CaO6Sr2W in #14 (using the r²SCAN-relaxed structure) was studied in G0W0@r2SCAN, plus r2SCAN's shift by spin-orbit coupling, where its theoretical band gap Eg equals 5.2 eV. Experimentally, it has a band gap of 3.51 eV (double perovskite, powder, optical gap quoted from earlier work).